Relaxed structures from a DFT study of Pd on Ge's site in GeO2 (P3121)

They can include metastable forms and reference structures, such as a clean host or a free molecule. Learned potentials proposed many of the starting structures, and made any amorphous part.

A periodic cell (Ge53O108Pd, charge -1, atomic moments summing to 0.9 μB), relaxed in r2SCAN with forces of up to 0.14 eV/Å left:
162
Lattice="7.4813 -4.3193 -11.3487 0 8.6387 -11.3487 7.4813 4.3193 11.3487" pbc="T T T"
O 8.066 2.506 -17.378
Ge 6.36 2.385 -17.008
O 5.731 3.965 -16.543
O 8.661 5.617 -15.673
O 6.099 1.336 -15.615
O 3.706 5.669 -15.619
Ge 7.148 0.003 -15.159
Ge 4.737 4.329 -15.127
Ge 9.7 4.304 -15.124
O 6.207 7.285 -14.669
O 11.172 7.276 -14.666
O 8.637 3.01 -14.603
O 8.157 0.382 -13.759
O 5.745 4.69 -13.724
O 10.724 4.671 -13.732
Ge 11.385 6.228 -13.256
Ge 8.816 1.92 -13.227
Ge 6.371 6.262 -13.232
O 8.055 6.02 -12.767
O 5.531 1.715 -12.744
O 3.114 6.166 -12.704
O 10.563 6.91 -11.85
O 8.015 2.627 -11.821
O 5.606 6.983 -11.822
Ge 8.742 -1.979 -11.483
Ge 8.886 6.697 -11.365
Ge 6.336 2.415 -11.333
Ge 3.907 6.941 -11.3
O 8.212 -0.385 -10.886
O 5.704 3.989 -10.867
O 13.142 8.25 -10.912
O 8.299 8.278 -10.862
O 3.457 8.575 -10.886
O 10.74 3.868 -10.836
O 8.267 -3.28 -10.432
O 8.701 5.636 -9.967
O 13.617 5.642 -9.961
O 3.685 5.789 -9.956
O 11.114 1.204 -9.933
O 6.156 1.34 -9.949
Ge 7.203 -0.006 -9.5
Ge 9.728 4.303 -9.462
Ge 4.683 4.421 -9.488
Ge 7.296 8.637 -9.451
Ge 12.213 8.64 -9.467
Pd 2.243 8.954 -9.336
O 6.15 -1.315 -8.976
O 8.659 2.998 -8.967
O 3.656 3.069 -8.996
O 6.268 7.293 -8.985
O 11.155 7.326 -8.959
O 0.954 7.566 -8.728
O 8.21 0.362 -8.089
O 5.711 4.711 -8.077
O 10.736 4.686 -8.06
O 13.21 9.008 -8.056
O 8.308 9.003 -8.047
O 3.621 8.678 -7.927
Ge 6.407 -2.394 -7.601
Ge 8.844 1.92 -7.583
Ge 3.859 2.005 -7.6
Ge 1.357 6.331 -7.563
Ge 6.371 6.257 -7.564
Ge 11.362 6.256 -7.569
O 8.11 -2.596 -7.171
O 5.524 1.735 -7.101
O 10.517 1.682 -7.096
O 3.015 5.957 -7.07
O 8.04 6.001 -7.063
O 13.039 6.033 -7.086
O 10.628 -1.824 -6.17
O 5.622 -1.711 -6.166
O 8.034 2.615 -6.177
O 13.012 2.598 -6.201
O 3.016 2.654 -6.19
O 5.553 6.929 -6.155
O 10.539 6.932 -6.159
Ge 8.935 -1.976 -5.724
Ge 3.941 -1.921 -5.674
Ge 1.339 2.39 -5.719
Ge 6.36 2.378 -5.689
Ge 11.346 2.366 -5.696
Ge 3.859 6.711 -5.72
Ge 8.865 6.704 -5.67
O 3.292 -0.361 -5.186
O 8.31 -0.405 -5.213
O 0.688 3.931 -5.194
O 5.733 3.941 -5.183
O 10.723 3.934 -5.194
O 3.236 8.26 -5.169
O 8.242 8.271 -5.172
O 6.209 1.28 -4.318
O 11.147 1.289 -4.31
O 8.681 5.646 -4.268
O 3.697 5.668 -4.292
O 6.25 9.996 -4.229
Ge 2.225 0 -3.819
Ge 7.264 -0.043 -3.831
Ge 12.202 -0.026 -3.809
Ge 4.707 4.316 -3.796
Ge 9.722 4.311 -3.79
Ge 7.281 8.656 -3.737
O 13.506 3.035 -3.373
O 3.685 2.975 -3.296
O 8.677 2.981 -3.307
O 11.158 7.33 -3.293
O 8.668 11.64 -3.277
O 6.204 7.354 -3.246
O 8.244 0.348 -2.411
O 3.205 0.381 -2.402
O 13.183 0.373 -2.395
O 5.732 4.68 -2.405
O 10.729 4.691 -2.391
O 8.345 9.016 -2.374
Ge 13.787 1.974 -1.985
Ge 3.831 1.934 -1.867
Ge 8.854 1.919 -1.908
Ge 6.355 6.24 -1.886
Ge 11.344 6.265 -1.896
Ge 8.92 10.606 -1.861
O 0.55 1.931 -1.71
O 5.513 1.678 -1.405
O 10.528 1.693 -1.413
O 3.007 5.966 -1.396
O 8.029 6 -1.402
O 5.58 10.325 -1.423
O 8.018 2.614 -0.518
O 13.024 2.621 -0.525
O 2.968 2.66 -0.513
O 5.512 6.865 -0.469
O 10.515 6.949 -0.496
O 8.062 11.221 -0.448
Ge 6.353 2.351 -0.009
Ge 11.356 2.382 -0.012
Ge 3.845 6.6 0.026
Ge 8.843 6.709 -0.004
Ge 6.377 11.027 -0.002
O 5.683 3.895 0.497
O 10.721 3.951 0.471
O 8.194 8.265 0.482
O 6.25 1.326 1.422
O 11.17 1.337 1.398
O 8.66 5.638 1.387
Ge 4.672 4.183 1.92
Ge 9.726 4.33 1.881
Ge 7.204 8.659 1.896
O 3.731 2.781 2.439
O 8.703 2.995 2.396
O 6.157 7.316 2.361
O 5.702 4.648 3.281
O 10.742 4.74 3.261
O 8.233 9.059 3.264
Ge 6.334 6.226 3.732
Ge 4.023 1.692 3.845
Ge 8.925 1.939 3.793
O 8.016 6.023 4.213
O 5.728 1.712 4.295
O 10.609 1.718 4.259
O 8.156 2.636 5.227
Ge 6.48 2.409 5.72
O 5.787 3.961 6.173
O 8.633 5.591 6.974

A periodic cell (Ge23O48Pd, charge -1, atomic moments summing to 0.9 μB), relaxed in r2SCAN with forces of up to 0.15 eV/Å left:
72
Lattice="-4.9875 -8.6387 0 -9.9751 0 0 0 0 -11.3487" pbc="T T T"
Ge -11.113 -2.046 -11.294
Ge -6.251 -1.758 -11.285
O -4.265 -4.437 -11.016
O -7.04 -0.23 -10.979
O -9.162 -4.685 -10.822
O -1.664 -0.435 -10.802
O -8.739 -7.319 -9.971
O -11.28 -3.128 -9.908
O -6.209 -2.823 -9.873
O -13.688 -6.741 -9.815
Ge -7.702 -8.634 -9.457
Ge -5.194 -4.207 -9.525
Pd -13.357 -8.62 -9.45
Ge -10.185 -4.424 -9.392
O -8.669 -1.864 -9.103
O -11.194 -5.808 -9.03
O -6.292 -5.497 -9
O -3.745 -1.312 -8.938
O -6.635 -8.198 -8.124
O -4.163 -3.952 -8.101
O -12.008 -8.4 -7.929
O -9.242 -4.18 -7.914
Ge -11.215 -6.876 -7.618
Ge -6.107 -6.589 -7.627
Ge -3.569 -2.393 -7.553
Ge -8.515 -2.599 -7.542
O -9.532 -7.123 -7.061
O -4.477 -6.895 -7.056
O -1.89 -2.604 -7.077
O -6.864 -2.817 -6.963
O -11.926 -5.991 -6.229
O -7.016 -6.011 -6.238
O -9.34 -1.766 -6.19
O -4.403 -1.717 -6.15
Ge -8.677 -6.324 -5.746
Ge -3.598 -6.233 -5.68
Ge -11.014 -1.94 -5.68
Ge -6.078 -1.947 -5.654
O -9.22 -4.734 -5.208
O -4.238 -4.671 -5.168
O -6.696 -0.371 -5.172
O -1.681 -0.38 -5.177
O -13.755 -7.316 -4.288
O -8.743 -7.332 -4.291
O -11.239 -2.996 -4.28
O -6.257 -2.94 -4.199
Ge -10.22 -4.351 -3.814
Ge -5.239 -4.3 -3.759
Ge -7.724 -0.004 -3.784
Ge -2.704 -0.007 -3.781
O -11.24 -5.71 -3.371
O -6.26 -5.655 -3.295
O -8.761 -1.338 -3.288
O -3.76 -1.316 -3.275
O -11.7 -8.27 -2.385
O -6.668 -8.269 -2.386
O -9.229 -3.979 -2.399
O -4.252 -3.911 -2.357
Ge -11.071 -6.697 -1.91
Ge -6.034 -6.703 -1.889
Ge -8.596 -2.414 -1.889
Ge -3.717 -2.32 -1.814
O -9.397 -6.932 -1.412
O -4.357 -6.864 -1.383
O -6.955 -2.654 -1.322
O -2.059 -2.642 -1.317
O -11.856 -5.824 -0.601
O -6.885 -6.039 -0.492
O -9.488 -1.745 -0.526
O -4.573 -1.502 -0.512
Ge -8.564 -6.246 -0.014
Ge -3.538 -6.022 -0.034

A periodic cell (Ge23O48Pd, charge +1, atomic moments summing to 0.9 μB), relaxed in r2SCAN with forces of up to 0.12 eV/Å left:
72
Lattice="-4.9875 -8.6387 0 -9.9751 0 0 0 0 -11.3487" pbc="T T T"
Ge -11.062 -1.964 -11.308
O -6.785 -0.299 -11.099
O -9.213 -4.687 -10.851
O -4.244 -4.653 -10.861
O -1.667 -0.377 -10.818
O -8.806 -7.335 -9.996
O -6.246 -2.876 -9.969
O -13.449 -7.105 -9.877
O -11.286 -3.042 -9.923
Pd -7.889 -0.244 -9.565
Ge -10.256 -4.393 -9.461
Ge -5.27 -4.275 -9.463
Ge -2.762 -0.002 -9.478
O -11.301 -5.744 -9.039
O -6.308 -5.618 -9.006
O -3.799 -1.343 -9.007
O -8.949 -1.55 -8.811
O -6.775 -8.241 -8.066
O -4.264 -3.939 -8.057
O -11.855 -8.434 -8.013
O -9.268 -4.115 -8.009
Ge -11.208 -6.782 -7.622
Ge -6.184 -6.66 -7.573
Ge -3.623 -2.37 -7.58
Ge -8.657 -2.606 -7.356
O -9.546 -7.036 -7.086
O -4.526 -6.925 -7.058
O -1.954 -2.59 -7.065
O -6.951 -2.732 -7.002
O -11.995 -6.044 -6.232
O -7.063 -5.961 -6.22
O -4.462 -1.662 -6.195
O -9.457 -1.767 -6.045
Ge -8.726 -6.248 -5.723
Ge -3.679 -6.237 -5.675
Ge -6.107 -1.942 -5.649
Ge -1.197 -1.895 -5.63
O -4.272 -4.653 -5.189
O -9.302 -4.644 -5.249
O -6.804 -0.379 -5.227
O -1.766 -0.292 -5.199
O -13.791 -7.281 -4.255
O -8.843 -7.26 -4.278
O -11.355 -2.953 -4.228
O -6.272 -2.945 -4.21
Ge -12.749 -8.619 -3.79
Ge -7.766 -8.564 -3.795
Ge -10.256 -4.263 -3.804
Ge -5.234 -4.292 -3.752
O -11.261 -5.637 -3.371
O -6.257 -5.636 -3.27
O -3.764 -1.314 -3.339
O -8.811 -1.276 -3.226
O -11.674 -8.255 -2.43
O -6.758 -8.247 -2.379
O -9.229 -3.925 -2.404
O -4.19 -3.933 -2.367
Ge -11.043 -6.677 -1.969
Ge -6.089 -6.703 -1.876
Ge -8.584 -2.378 -1.87
Ge -3.525 -2.358 -1.942
O -4.424 -6.994 -1.353
O -9.384 -6.922 -1.443
O -6.895 -2.643 -1.43
O -1.87 -2.611 -1.402
O -11.873 -5.912 -0.6
O -6.9 -6.006 -0.472
O -4.354 -1.637 -0.542
O -9.356 -1.738 -0.394
Ge -13.523 -6.167 -0.074
Ge -6.017 -1.917 -0.091
Ge -8.582 -6.247 -0.022

A periodic cell (Ge23O48Pd, charge -1, atomic moments summing to 0.9 μB), relaxed in r2SCAN with forces of up to 0.12 eV/Å left:
72
Lattice="-4.9875 -8.6387 0 -9.9751 0 0 0 0 -11.3487" pbc="T T T"
Ge -13.61 -6.324 -11.305
Ge -10.998 -1.986 -11.271
O -6.347 -0.098 -11.02
O -1.669 -0.406 -10.853
O -9.252 -4.722 -10.822
O -4.26 -4.724 -10.843
O -13.975 -7.542 -10.119
O -8.712 -7.314 -9.968
O -6.23 -2.815 -10.035
O -11.298 -3.078 -9.92
Pd -7.75 -0.427 -9.644
Ge -5.29 -4.223 -9.506
Ge -2.69 -0.001 -9.47
Ge -10.279 -4.431 -9.405
O -11.327 -5.776 -8.978
O -6.366 -5.525 -8.984
O -3.713 -1.349 -9.003
O -9.217 -1.141 -8.554
O -11.552 -8.581 -8.079
O -4.299 -3.9 -8.073
O -6.772 -8.198 -8.032
O -9.282 -4.014 -8.01
Ge -11.123 -6.945 -7.646
Ge -6.142 -6.615 -7.606
Ge -3.622 -2.36 -7.564
Ge -8.75 -2.408 -7.457
O -9.424 -6.965 -7.124
O -4.465 -6.854 -7.144
O -7.032 -2.682 -7.081
O -1.976 -2.629 -6.996
O -11.901 -6.188 -6.223
O -6.973 -5.979 -6.177
O -4.498 -1.645 -6.208
O -9.432 -1.948 -5.884
Ge -13.58 -6.264 -5.728
Ge -8.658 -6.24 -5.719
Ge -6.175 -1.926 -5.742
Ge -1.173 -1.992 -5.554
O -9.29 -4.7 -5.155
O -4.177 -4.669 -5.234
O -6.835 -0.389 -5.199
O -1.722 -0.369 -5.157
O -13.833 -7.309 -4.318
O -8.813 -7.305 -4.309
O -6.243 -2.96 -4.305
O -11.378 -3.058 -4.16
Ge -12.79 -8.622 -3.78
Ge -7.737 -8.584 -3.785
Ge -5.181 -4.278 -3.831
Ge -10.227 -4.326 -3.707
O -6.266 -5.571 -3.33
O -3.712 -1.335 -3.302
O -11.255 -5.659 -3.221
O -8.855 -1.259 -3.167
O -11.729 -8.271 -2.415
O -6.743 -8.191 -2.385
O -4.125 -3.955 -2.449
O -9.133 -3.929 -2.369
Ge -6.069 -6.629 -1.929
Ge -3.421 -2.426 -1.943
Ge -11.119 -6.732 -1.818
Ge -8.512 -2.367 -1.833
O -4.389 -6.833 -1.498
O -9.417 -6.945 -1.406
O -1.748 -2.623 -1.414
O -6.805 -2.52 -1.443
O -11.947 -5.973 -0.465
O -6.919 -5.962 -0.527
O -4.208 -1.766 -0.516
O -9.278 -1.787 -0.328
Ge -5.914 -1.745 -0.101
Ge -8.578 -6.254 -0.015

A periodic cell (Ge53O108Pd, charge -1, atomic moments summing to 0.9 μB), relaxed in r2SCAN:
162
Lattice="7.4813 -4.3193 -11.3487 0 8.6387 -11.3487 7.4813 4.3193 11.3487" pbc="T T T"
O 8.042 2.397 -17.208
Ge 6.319 2.355 -16.916
O 5.72 3.956 -16.508
O 3.707 5.69 -15.591
O 8.693 5.653 -15.61
Ge 7.174 0.002 -15.096
Ge 9.734 4.33 -15.089
Ge 4.739 4.356 -15.097
O 6.274 7.283 -14.679
O 11.213 7.297 -14.627
O 8.657 3.06 -14.528
O 8.203 0.393 -13.718
O 5.812 4.679 -13.732
O 10.819 4.681 -13.734
Ge 6.515 6.228 -13.284
Ge 8.847 1.938 -13.184
Ge 11.46 6.241 -13.233
O 8.191 5.996 -12.789
O 3.171 6.126 -12.754
O 5.546 1.722 -12.705
O 5.757 6.922 -11.857
O 8.035 2.617 -11.766
O 10.644 6.91 -11.813
Ge 8.958 6.694 -11.354
Ge 4.051 6.932 -11.421
Ge 6.35 2.417 -11.292
O 3.615 8.575 -11
O 8.336 8.269 -10.867
O 8.237 -0.417 -10.831
O 10.756 3.898 -10.821
O 5.705 3.994 -10.846
O 13.25 8.255 -10.836
O 8.497 -3.184 -10.081
O 8.727 5.646 -9.952
O 3.738 5.859 -10.003
O 6.174 1.334 -9.913
O 11.157 1.251 -9.909
O 13.638 5.603 -9.935
Pd 2.228 8.238 -9.618
Ge 7.215 -0.017 -9.46
Ge 4.676 4.452 -9.479
Ge 7.309 8.629 -9.472
Ge 9.744 4.305 -9.438
Ge 12.236 8.63 -9.441
O 3.638 3.112 -8.977
O 6.266 7.298 -9.001
O 11.191 7.297 -8.955
O 6.143 -1.314 -8.939
O 8.675 3 -8.945
O 0.768 7.5 -8.541
O 5.69 4.742 -8.058
O 8.298 8.99 -8.051
O 8.209 0.366 -8.045
O 10.74 4.684 -8.029
O 3.417 8.696 -8.047
O 13.153 9.029 -7.994
Ge 6.38 -2.384 -7.553
Ge 8.851 1.925 -7.555
Ge 3.848 2.031 -7.59
Ge 6.36 6.29 -7.557
Ge 11.368 6.256 -7.543
Ge 1.257 6.257 -7.425
O 8.054 -2.603 -7.085
O 10.521 1.685 -7.058
O 5.516 1.763 -7.089
O 2.97 5.962 -7.05
O 8.021 6.027 -7.035
O 13.032 6.019 -7.021
O 10.595 -1.853 -6.21
O 8.033 2.637 -6.161
O 13.019 2.594 -6.164
O 3.01 2.668 -6.171
O 5.507 6.973 -6.174
O 5.572 -1.675 -6.139
O 10.533 6.951 -6.15
Ge 8.924 -1.965 -5.691
Ge 3.897 -1.904 -5.658
Ge 1.339 2.397 -5.682
Ge 6.358 2.401 -5.676
Ge 11.35 2.374 -5.66
Ge 3.829 6.704 -5.702
Ge 8.86 6.729 -5.651
O 3.221 -0.352 -5.185
O 8.346 -0.369 -5.196
O 0.685 3.942 -5.159
O 5.73 3.96 -5.165
O 10.734 3.95 -5.174
O 3.204 8.257 -5.17
O 8.254 8.3 -5.146
O 1.161 1.325 -4.29
O 6.216 1.297 -4.306
O 11.17 1.315 -4.258
O 3.695 5.675 -4.263
O 8.69 5.666 -4.251
O 13.531 5.611 -4.18
O 6.2 9.992 -4.248
Ge 2.221 0.023 -3.778
Ge 7.295 -0.008 -3.825
Ge 12.237 -0.001 -3.777
Ge 4.711 4.33 -3.768
Ge 9.732 4.334 -3.771
Ge 7.266 8.692 -3.73
O 3.695 2.987 -3.273
O 8.693 3 -3.291
O 13.619 2.979 -3.283
O 6.224 7.359 -3.247
O 11.163 7.36 -3.248
O 8.665 11.668 -3.22
O 3.261 0.384 -2.403
O 8.264 0.371 -2.395
O 13.24 0.36 -2.369
O 5.744 4.702 -2.381
O 10.739 4.708 -2.369
O 8.305 9.052 -2.341
Ge 8.882 1.938 -1.891
Ge 13.88 1.93 -1.887
Ge 6.377 6.261 -1.876
Ge 11.363 6.276 -1.867
Ge 3.867 1.939 -1.848
Ge 8.954 10.613 -1.831
O 0.613 1.776 -1.489
O 5.563 1.715 -1.417
O 10.554 1.702 -1.4
O 3.042 5.991 -1.366
O 8.051 6.019 -1.388
O 5.661 10.359 -1.395
O 8.054 2.637 -0.5
O 13.055 2.608 -0.476
O 3.039 2.683 -0.487
O 5.549 6.907 -0.458
O 10.531 6.959 -0.466
O 8.149 11.229 -0.363
Ge 1.386 2.307 0.034
Ge 6.383 2.377 -0.003
Ge 11.381 2.377 0.008
Ge 3.884 6.636 0.047
Ge 8.86 6.711 0.021
Ge 6.438 11.015 0.057
O 5.726 3.921 0.521
O 10.744 3.943 0.5
O 8.221 8.266 0.532
O 6.276 1.328 1.408
O 11.179 1.301 1.391
O 8.675 5.637 1.408
Ge 4.69 4.207 1.927
Ge 9.735 4.323 1.9
Ge 7.209 8.613 1.945
O 3.675 2.853 2.385
O 8.705 2.991 2.402
O 6.159 7.266 2.384
O 5.711 4.624 3.314
O 10.742 4.761 3.278
O 8.204 8.975 3.349
Ge 3.879 1.686 3.72
Ge 8.876 1.935 3.808
Ge 6.339 6.199 3.78
O 5.579 1.643 4.251
O 10.552 1.719 4.296
O 8.018 5.991 4.269
O 8.033 2.611 5.2
Ge 6.344 2.37 5.655
O 5.743 3.95 6.157

A periodic cell (Ge23O48Pd, charge +4, net moment 2 μB), relaxed in HSE06 with forces of up to 0.22 eV/Å left:
72
Lattice="-4.9875 -8.6387 0 -9.9751 0 0 0 0 -11.3487" pbc="T T T"
Ge -11.056 -2.015 -11.278
O -6.316 -0.357 -11.166
O -4.197 -4.532 -10.861
O -9.32 -4.765 -10.809
O -1.764 -0.483 -10.807
O -8.904 -7.446 -10.036
O -6.265 -2.886 -10.027
O -11.242 -3.025 -9.867
O -13.448 -8.3 -9.574
Ge -7.712 -8.615 -9.466
Ge -5.278 -4.26 -9.517
Ge -10.272 -4.384 -9.413
Pd -5.926 -0.035 -9.439
O -6.237 -5.622 -9.056
O -9.18 -0.468 -9.093
O -11.253 -5.764 -8.908
O -3.96 -1.131 -8.896
O -6.78 -8.142 -8.092
O -9.197 -4.112 -8.062
O -4.334 -3.845 -8.126
O -11.394 -8.297 -7.737
Ge -6.081 -6.615 -7.63
Ge -3.761 -2.321 -7.561
Ge -11.061 -6.523 -7.359
O -4.435 -6.834 -7.128
O -2.101 -2.495 -7.118
O -9.415 -6.834 -6.947
Ge -8.711 -3.28 -6.651
O -7.035 -2.926 -6.683
O -6.886 -5.937 -6.222
O -9.57 -1.873 -6.166
O -4.6 -1.63 -6.215
O -12.008 -5.916 -6.089
Ge -3.698 -6.244 -5.666
Ge -1.275 -1.903 -5.709
Ge -8.461 -6.279 -5.622
Ge -6.138 -1.975 -5.503
O -9.103 -4.564 -5.294
O -1.772 -0.331 -5.196
O -4.28 -4.7 -5.103
O -6.866 -0.451 -5.136
O -11.39 -3.044 -4.377
O -13.854 -7.318 -4.317
O -8.675 -7.236 -4.21
O -6.077 -2.9 -4.021
Ge -12.846 -8.629 -3.779
Ge -7.711 -8.634 -3.781
Ge -10.269 -4.238 -3.847
Ge -5.269 -4.39 -3.73
O -11.064 -5.733 -3.554
O -3.675 -1.404 -3.364
O -6.376 -5.599 -3.215
O -8.873 -1.295 -3.239
O -9.273 -3.917 -2.482
O -6.767 -8.293 -2.364
O -11.837 -8.18 -2.431
O -4.096 -4.079 -2.285
Ge -11.106 -6.656 -2.068
Ge -3.448 -2.367 -1.956
Ge -6.248 -6.723 -1.868
Ge -8.686 -2.383 -1.901
O -7.017 -2.715 -1.495
O -9.557 -6.98 -1.374
O -4.57 -6.775 -1.4
O -1.869 -2.68 -1.355
O -12.006 -5.705 -0.891
Ge -3.71 -5.368 -0.921
O -4.405 -1.833 -0.626
O -7.069 -6.086 -0.477
O -9.406 -1.804 -0.426
Ge -6.057 -2.128 -0.226
Ge -8.725 -6.282 -0.025

A periodic cell (Ge23O48Pd, charge +3, net moment 3 μB), relaxed in HSE06 with forces of up to 0.26 eV/Å left:
72
Lattice="-4.9875 -8.6387 0 -9.9751 0 0 0 0 -11.3487" pbc="T T T"
Ge -11.068 -2.01 -11.282
O -6.35 -0.358 -11.226
O -9.35 -4.756 -10.818
O -4.159 -4.639 -10.808
O -1.784 -0.484 -10.801
O -6.291 -2.937 -10.069
O -8.88 -7.399 -10.021
O -11.275 -3.039 -9.888
O -13.396 -8.335 -9.552
Ge -7.748 -8.61 -9.462
Ge -5.296 -4.268 -9.53
Ge -10.293 -4.389 -9.407
Pd -6.115 -0.029 -9.432
O -6.249 -5.63 -9.039
O -9.041 -0.562 -9.033
O -11.263 -5.742 -8.873
O -3.995 -1.119 -8.901
O -6.767 -8.165 -8.099
O -9.166 -4.003 -8.121
O -4.365 -3.832 -8.13
O -11.378 -8.321 -7.645
Ge -6.075 -6.636 -7.625
Ge -3.778 -2.306 -7.587
Ge -11.06 -6.615 -7.367
O -4.421 -6.842 -7.137
O -2.113 -2.494 -7.141
O -9.364 -6.714 -7.006
Ge -8.718 -3.245 -6.665
O -7.04 -2.899 -6.685
O -6.845 -5.967 -6.189
O -4.561 -1.672 -6.176
O -11.976 -5.913 -6.096
O -9.594 -1.858 -6.149
Ge -3.66 -6.248 -5.685
Ge -1.309 -1.908 -5.72
Ge -8.45 -6.253 -5.638
Ge -6.122 -1.969 -5.506
O -9.086 -4.534 -5.295
O -1.809 -0.345 -5.186
O -4.262 -4.714 -5.111
O -6.842 -0.459 -5.096
O -11.406 -3.051 -4.389
O -13.847 -7.324 -4.336
O -8.708 -7.235 -4.241
O -6.079 -2.923 -4.038
Ge -10.263 -4.223 -3.853
Ge -12.842 -8.623 -3.767
Ge -7.752 -8.63 -3.78
Ge -5.254 -4.402 -3.743
O -11.063 -5.711 -3.541
O -3.719 -1.391 -3.328
O -6.378 -5.599 -3.231
O -8.877 -1.274 -3.211
O -9.272 -3.896 -2.487
O -6.799 -8.273 -2.373
O -11.817 -8.16 -2.444
O -4.083 -4.105 -2.293
Ge -11.079 -6.65 -2.06
Ge -6.264 -6.71 -1.877
Ge -8.667 -2.375 -1.883
Ge -3.455 -2.386 -1.942
O -7.004 -2.72 -1.494
O -9.514 -6.941 -1.397
O -4.579 -6.787 -1.429
O -1.845 -2.65 -1.394
O -12.001 -5.713 -0.889
Ge -3.709 -5.396 -0.914
O -4.375 -1.953 -0.57
O -7.06 -6.047 -0.487
O -9.412 -1.801 -0.414
Ge -6.072 -2.057 -0.217
Ge -8.713 -6.266 -0.011

A periodic cell (Ge23O48Pd, charge +2), relaxed in HSE06 with forces of up to 0.26 eV/Å left:
72
Lattice="-4.9875 -8.6387 0 -9.9751 0 0 0 0 -11.3487" pbc="T T T"
Ge -8.663 -6.256 -11.332
Ge -11.085 -1.982 -11.288
O -6.616 -0.25 -11.057
O -4.169 -4.509 -10.858
O -9.278 -4.722 -10.813
O -1.68 -0.42 -10.792
O -8.73 -7.323 -9.964
O -11.355 -3.105 -9.976
O -6.271 -2.894 -10.01
Ge -10.305 -4.381 -9.457
Ge -5.241 -4.214 -9.499
Pd -12.32 -8.569 -9.42
Ge -7.669 -8.592 -9.439
O -9.027 -0.328 -9.056
O -11.241 -5.765 -8.951
O -6.173 -5.599 -9.031
O -9.254 -1.623 -8.862
O -3.72 -1.252 -8.943
O -6.675 -8.146 -8.078
O -4.279 -3.845 -8.106
O -9.333 -4.049 -8.024
O -11.357 -8.338 -7.9
Ge -6.041 -6.602 -7.598
Ge -3.619 -2.326 -7.585
Ge -10.937 -6.647 -7.477
Ge -8.724 -2.594 -7.342
O -4.376 -6.816 -7.121
O -9.289 -6.833 -7.016
O -7.031 -2.626 -7.026
O -1.993 -2.596 -7.033
O -11.867 -6.041 -6.156
O -6.827 -5.934 -6.185
O -4.499 -1.693 -6.22
O -9.499 -1.771 -6.051
Ge -13.525 -6.269 -5.688
Ge -6.114 -1.958 -5.671
Ge -8.461 -6.176 -5.635
Ge -1.207 -1.96 -5.62
O -9.099 -4.619 -5.172
O -1.774 -0.391 -5.165
O -4.108 -4.723 -5.086
O -6.789 -0.456 -5.148
O -13.753 -7.34 -4.335
O -8.684 -7.246 -4.269
O -11.293 -3.041 -4.265
O -6.142 -3.003 -4.258
Ge -7.75 -8.628 -3.803
Ge -5.216 -4.384 -3.813
Ge -10.169 -4.292 -3.822
Ge -7.773 -0.017 -3.779
O -11.133 -5.681 -3.438
O -6.311 -5.601 -3.291
O -3.747 -1.367 -3.333
O -8.811 -1.284 -3.208
O -6.793 -8.254 -2.388
O -11.756 -8.199 -2.429
O -9.238 -3.916 -2.4
O -4.152 -4.016 -2.28
Ge -11.088 -6.659 -2.006
Ge -6.249 -6.685 -1.92
Ge -8.634 -2.38 -1.867
Ge -3.536 -2.304 -1.902
O -4.572 -6.742 -1.422
O -6.955 -2.587 -1.426
O -1.937 -2.613 -1.357
O -9.535 -6.957 -1.318
Ge -3.721 -5.334 -0.924
O -12.036 -5.744 -0.826
O -7.05 -5.977 -0.562
O -4.439 -1.697 -0.569
O -9.428 -1.79 -0.431
Ge -6.088 -1.916 -0.091

A periodic cell (Ge23O48Pd, charge +1, net moment 1 μB), relaxed in HSE06:
72
Lattice="-4.9875 -8.6387 0 -9.9751 0 0 0 0 -11.3487" pbc="T T T"
O -6.708 -0.382 -11.063
O -9.232 -4.762 -10.839
O -4.225 -4.767 -10.798
O -1.724 -0.436 -10.838
O -13.841 -7.556 -10.214
O -8.741 -7.36 -9.986
O -11.243 -3.037 -9.975
O -6.223 -2.956 -9.995
Pd -12.487 -8.615 -9.468
Ge -10.216 -4.339 -9.474
Ge -2.703 -0.004 -9.464
Ge -5.232 -4.299 -9.448
O -6.254 -5.61 -8.957
O -11.207 -5.682 -8.924
O -3.751 -1.286 -8.937
O -8.829 -1.1 -8.758
O -6.708 -8.21 -8.093
O -9.204 -3.865 -8.129
O -4.247 -3.881 -8.083
O -11.721 -8.245 -7.854
Ge -6.09 -6.673 -7.579
Ge -3.61 -2.35 -7.564
Ge -11.043 -6.61 -7.461
Ge -8.596 -2.367 -7.504
O -4.426 -6.855 -7.103
O -6.941 -2.578 -7.06
O -1.969 -2.601 -7.055
O -9.406 -6.891 -7.023
O -6.913 -6.024 -6.187
O -4.464 -1.688 -6.198
O -11.946 -5.982 -6.136
O -9.457 -1.76 -6.131
Ge -3.634 -6.25 -5.671
Ge -1.144 -1.964 -5.659
Ge -6.094 -1.937 -5.664
Ge -8.54 -6.25 -5.638
O -9.215 -4.723 -5.167
O -4.244 -4.715 -5.152
O -6.738 -0.406 -5.156
O -1.738 -0.411 -5.17
O -13.763 -7.35 -4.334
O -8.72 -7.324 -4.286
O -11.263 -3.035 -4.296
O -6.247 -2.998 -4.299
Ge -10.218 -4.327 -3.794
Ge -5.237 -4.312 -3.781
Ge -7.744 0 -3.791
Ge -2.72 -0.007 -3.793
O -11.231 -5.638 -3.277
O -6.291 -5.601 -3.288
O -8.765 -1.299 -3.254
O -3.729 -1.329 -3.297
O -11.739 -8.226 -2.418
O -6.728 -8.234 -2.415
O -9.227 -3.926 -2.421
O -4.239 -3.92 -2.404
Ge -11.087 -6.7 -1.911
Ge -6.145 -6.677 -1.93
Ge -8.616 -2.39 -1.908
Ge -3.559 -2.394 -1.936
O -4.476 -6.864 -1.469
O -9.459 -6.956 -1.373
O -6.957 -2.654 -1.433
O -1.931 -2.626 -1.39
O -4.42 -1.742 -0.555
O -11.937 -6.059 -0.516
O -6.961 -6.051 -0.524
O -9.418 -1.782 -0.484
Ge -3.624 -6.259 -0.092
Ge -6.056 -2.024 -0.106
Ge -8.601 -6.295 -0.009
Ge -11.079 -1.972 -0.002
